First-principles data

formula & space group & case & observed & method & remark & result \\
\hline
Mg5 O6 Zn1 & C2/m, monoclinic & - & - & LDA & - & formation energy -2.6 eV/atom \\
Ge3 N8 Zr3 & C2, monoclinic & (100) biaxial strain, ε = -1% & - & LDA & - & hole mass (harmonic mean over directions) 1.020 m_e \\
B7 Co3 Fe1 Nb3 & Cmcm, orthorhombic & - & - & PBE & - & largest spin moment on one atom 0.000 μB \\
Mo1 N2 Zr1 & P-6m2, hexagonal & - & - & SevenNet-0 (machine-learned potential) & - & volume 13 Å³/atom \\
ordered Sc$_{0.5}$In$_{0.5}$N & R-3m, rhombohedral & - & - & PBE & - & elastic constant C13 88.82 GPa; elastic constant C33 339.5 GPa; elastic constant C44 76.89 GPa \\
O6 Pb2 Ti1 Zr1 & P4mm, tetragonal & - & - & MACE-MPA-0 (machine-learned potential) & - & volume 15 Å³/atom \\
In3AlO6 & R3 & -3.6% biaxial strain in the (0001) plane & - & PBEsol & without LO-TO splitting & highest zone-center phonon frequency 673 cm-1 \\
Cd2STe & P3m1 & +3% biaxial strain in the (0001) plane & - & PBEsol & - & strain normal to the (0001) plane -2.545 % \\
N4 Pb1 Si2 & P2$_1$/m, monoclinic & - & - & GFN1-xTB (tight binding) & - & bulk modulus 104 GPa \\
Ge1 Pb1 Sn2 & P3m1, trigonal & -3% uniaxial deformation along [0001] & - & LDA & - & density of states within about 0.2 eV of the Fermi level 0.192 states/eV per atom; mean Fermi velocity 3.929 10⁵ m/s \\
Hf1 O6 Si1 Sn1 & P1, triclinic & lattice parameters set to GeHfSiO$_6$ values & - & PBE0@PBE & - & calculated smallest direct gap 6.019 eV \\
Ge6 Pb1 Sn1 & P3m1, trigonal & - & - & LDA & - & density 6.196 g/cm³; mean distance to the nearest neighbour 2.508 Å; lattice constant a 4.143 Å; lattice constant c 13.73 Å; mean distance from the Pb site to its 4 nearest neighbours 2.635 Å \\
Nb1 Si4 Ta1 Ti2 & Pmmm, orthorhombic & - & - & WC & - & density of states within about 0.2 eV of the Fermi level 0.536 states/eV per atom \\
Cd2 In1 O5 Y1 & P6$_3$/mmc, hexagonal & - & - & SevenNet-0 (machine-learned potential) & - & elastic constant C44 28.27 GPa; Poisson's ratio (Hill average) 0.373; longitudinal speed of sound in a polycrystal 5.178 km/s; transverse speed of sound in a polycrystal 2.330 km/s; elastic Debye temperature 312.3 K \\
Ta & Im-3m & - & bulk modulus 200 GPa & LAK & - & bulk modulus 195 GPa \\
Al1 Bi1 Ca2 O6 & Fm-3m, cubic & at 6 GPa & - & PBEsol & doubtful & hole mass (harmonic mean over directions) 0.914 m_e \\